Calculated properties

Compound & Space group & System & experiment & Theory & Remark & Result \\
\hline
Rh & P63/mmc & +2% biaxial strain in the (0001) plane & Rh (Fm-3m): product of resistivity and mean free path = 4.5 10⁻¹⁶ Ω m² (film, by Fuchs' model, Fuchs-Sondheimer fit of resistivity against thickness); unstrained Rh (Fm-3m): plasma energy = 4.16 eV (from infrared Drude fit, optical), plasma energy = 5.19 eV (from infrared Drude fit, optical) & r²SCAN & - & density of states within about 0.2 eV of the Fermi level 1.530 states/eV per atom; mean Fermi velocity 3.996 10⁵ m/s; Drude plasma energy (mean over directions) 7.868 eV; Drude plasma energy (in the basal plane) 7.823 eV; Drude plasma energy (along c) 7.957 eV; resistivity times mean free path, ρλ (mean over directions) 4.093 10⁻¹⁶ Ω m² \\
ScGe2 & Cmcm & - & - & PBEsol & - & density of states within about 0.2 eV of the Fermi level 0.384 states/eV per atom \\
rhombohedral InScO$_2$ & R$\bar{3}$m, #166 & - & - & SCAN & - & calculated band gap 0.00 eV \\
cubic Ba$_2$RuGaO$_6$ & Fm$\bar{3}$m, #225 & - & - & MACE-MPA-0 (machine-learned potential) & not the ground state & volume 13.2 Å³/atom \\
trigonal In$_3$Al$_3$Sb$_2$As$_4$ & P3m1, #156 & (11$\bar{2}$0)-plane biaxial strain: -2% & - & MACE-MPA-0 (machine-learned potential) & - & lowest optical phonon at the zone centre (negative if imaginary) 27.54 cm⁻¹ \\
rhombohedral FeAuF$_6$ & R$\bar{3}$, #148 & with the lattice vectors of RuAuF$_6$ & - & PBEsol & - & net moment 0.38 μB/atom \\
tetragonal ordered AlP$_{0.25}$Sb$_{0.75}$ & I$\bar{4}$2m, #121 & - & - & HSE06 & - & calculated smallest direct gap 1.666 eV \\
monoclinic Pb$_5$SnTe$_6$ & C2/m, #12 & - & - & PBEsol & - & lowest optical phonon at the zone centre (negative if imaginary) 34.69 cm⁻¹ \\
cubic MgRuAgSi & F$\bar{4}$3m, #216 & - & - & SevenNet-0 (machine-learned potential) & - & energy of formation -0.10 eV/atom \\
orthorhombic Ba$_2$CuPdGe$_6$ & Amm2, #38 & - & - & r²SCAN & - & density 6.801 g/cm³; mean distance to the nearest neighbour 2.710 Å; lattice constant a 6.466 Å; lattice constant b 6.450 Å; lattice constant c 10.31 Å; mean distance from the Pd site to its 5 nearest neighbours 2.556 Å \\
monoclinic Mg$_2$VN$_3$ & C2/c, #15 & - & - & PBEsol & - & energy of formation -1.01 eV/atom \\
bct Si & I4/mmm, #139 & at 6 gigapascals & Si (Fd-3m) at ambient pressure: highest zone-centre phonon = 520 cm⁻¹ (Raman scattering) & PBEsol & without LO-TO splitting & top optical phonon 574 cm-1 \\
AgCu2SbTe4 & I-42m & -0.75% biaxial strain in the (110) plane & - & MACE-MPA-0 (machine-learned potential) & - & energy relative to the unstrained cell 0.660 meV/atom; mean in-plane stress, positive in tension -0.463 GPa \\
Na2AgBr3 & Immm & - & - & PBEsol & - & mean electron mass 0.28 m_e \\
tetragonal Ca$_5$Bi$_2$O$_2$ & P4/mmm, #123 & - & - & r2SCAN0 & - & calculated band gap 2.26 eV \\
hexagonal Ba$_2$NiAuAs$_2$ & P$\bar{6}$m2, #187 & - & - & PBEsol & doubtful & resistivity from phonons at 300 K (along c) 3158 μΩ cm \\
NaGaAs & C2/m & -2% biaxial strain in the (001) plane & - & r²SCAN & - & energy relative to the unstrained cell 4.726 meV/atom; mean in-plane stress, positive in tension -1.688 GPa \\
orthorhombic Ti$_2$TaPd$_3$Ge$_3$ & Amm2, #38 & - & - & PBEsol & - & energy of formation -0.65 eV/atom \\
monoclinic MgCu$_2$SnTe$_3$Se & Cm, #8 & - & - & PET-OMat-S (machine-learned potential) & without LO-TO splitting & top optical phonon 266 cm-1 \\
orthorhombic HgBe$_3$Te$_4$ & Amm2, #38 & - & - & HSE06 & - & volume 25.4 Å³/atom \\
orthorhombic ordered Sc$_{0.75}$Ga$_{0.25}$N & Cmmm, #65 & - & - & SevenNet-l3i5 (machine-learned potential) & - & volume 11.2 Å³/atom \\
BeTe & F-43m & -0.75% uniaxial strain along [001] & unstrained BeTe (F-43m): band gap = 2.8 eV (indirect) & LDA & - & calculated band gap 1.85 eV \\
Lu2ScS4 & Cm & - & - & SevenNet-l3i5 (machine-learned potential) & - & volume 22.1 Å³/atom \\
rhombohedral AuBiS$_2$ & R$\bar{3}$m, #166 & (0001)-plane biaxial strain: +1.5% & - & PBEsol & without LO-TO splitting & top optical phonon 392 cm-1 \\